Calculated properties

- Os2Mg4LiH13 (P63/mmc), V(Os), chemical potentials set by the host's decomposition products: r2SCAN with HSE06 band edges (remark: further charges may be stable) formation energy with Fermi level in mid gap 3.48 eV
- MoW3S8 (P-6m2), (0001) surface plane, top layer S, then Mo and, on the other side, top layer S, then W, S, S, W, S, S and W: r2SCAN+rVV10 mean surface energy 0.20 J/m², cleavage energy 24.7 meV/Å², mean tensile surface stress averaged over directions 0.0 N/m
- C12H12CdN12 (P-1), (110) surface plane, top layer H, then H and N, from the bulk band edges: HSE ionization energy 7.1 eV
- Rh4HfMg3 (P4/mmm), (101) surface plane, top layer half a plane of Mg, then 2 Rh: r²SCAN surface energy 2.1 J/m2
- CrH2 (I4/mmm), (100) surface, ending in half a plane of CrH2 over CrH2: r²SCAN moment within spheres of topmost atoms (Cr) 2.84 μB
- Mn2MoP12 (C2/c), (001) surface plane, top layer P, then Mn, from the bulk band edges: HSE ionization energy 5.1 eV
- Sb2OS2 (Cmc21): r2SCAN+rVV10 calculated layer band gap 1.49 eV, calculated layer least direct gap 1.59 eV, calculated layer band gap with spin-orbit coupling 1.48 eV
- GaCdON (Pca21), F(O): r2SCAN with HSE06 band edges transition level above valence band (+1/0) 1.63 eV, transition level below conduction band (+1/0) 0.02 eV
- Cu2WO4 (P-1), (010) surface, ending in half a plane of O over half a plane of O and CuW, from the bulk band edges: r²SCAN electron affinity 4.7 eV
- β-Ga2O3, V(Ga)–N(O) complex: HSE (remark: N_O–v_Ga(-4) may not be converged; N_O–v_Ga can rearrange into a lower defect; v_Ga can rearrange into a lower defect) binding energy (positive if they attract) (Fermi level at the conduction band's bottom) -1.23 eV
- SnSSe (Se fraction 0.1) (Pnma), disordered solid solution: HSE calculated band gap 1.2 eV; vs measured: SnS0.9Se0.1 (alloy, orthorhombic, Pnma): smallest direct gap 1.26 eV (film, UV-Vis transmission)
- RbBa4Sb3O (I4/mcm), (112) surface, ending in half a plane of Rb2O2 over Ba: r2SCAN+rVV10 surface energy 0.5 J/m2
- FeDyO3 (Pnma), (121) surface plane, top layer O, then 2 O, O and O: r2SCAN+U outer atoms move out from slab middle (O) -0.13 Å
- Heusler InTiNi2, (111) surface plane, top layer Ni, then In: r²SCAN work function 4.0 eV
- Zr3Y4O12 (P-1), Zr(Y), 2i site at (0.39, 0.7, 0.87): r2SCAN with HSE06 band edges (remark: further charges may be stable) unpaired electrons (charge +1) 0.00, unpaired electrons (charge 0) 1, unpaired electrons (charge -2) 1, unpaired electrons (charge -3) 0.00
- 3R-MoSe2, F(Se), 3a site at (0, 0, 0.25): r2SCAN+rVV10 with HSE06 band edges transition level above valence band (+1/0) 0.77 eV, transition level below conduction band (+1/0) 0.64 eV, transition level above valence band (0/-1) 1.28 eV, transition level below conduction band (0/-1) 0.13 eV
- InScF6 (R-3), (10-14) surface plane, top layer 2 F, then ScInF2, from the bulk band edges: r²SCAN ionization energy 11.8 eV
- InFeLa3S7 (P63), (10-10) surface plane, top layer half a plane of Fe, then S, S, S, La, LaS, InS, La, S, S, S, S, La, InS, LaS, La, S, S, S, 2 Fe and S, from the bulk band edges: r²SCAN ionization energy 4.9 eV
- CuAsO4 (C2/m): r2SCAN+rVV10 nearest neighbours (As–O) 1.82 Å, nearest neighbours (Cu–O) 1.83 Å
- LaY0.5Pd0.5O3 (Pnma), disordered solid solution: r²SCAN volume 14 Å³/atom
- NaReO4 (I41/a), (001) surface, ending in 2 O over NaRe, from the bulk band edges: r²SCAN ionization energy 8.4 eV
- W2InAgO8 (P2/c), H(i), growth conditions most conducive to defect formation: r2SCAN with HSE06 band edges formation energy with Fermi level at valence band top (charge +1) -0.93 eV, formation energy with Fermi level at valence band top (charge 0) 1.87 eV, formation energy with Fermi level at valence band top (charge -1) 5.38 eV
- Zr2O9P2 (Cmce), (001) surface plane, top layer O, then P, from the bulk band edges: r²SCAN electron affinity 5.3 eV
- NASICON-type NaHf2As3O12, N(O), 36f (0.01, 0.19, 0.19): HSE transition level above valence band (+1/0) 1.58 eV, transition level below conduction band (+1/0) 4.61 eV, transition level above valence band (0/-1) 2.67 eV, transition level below conduction band (0/-1) 3.52 eV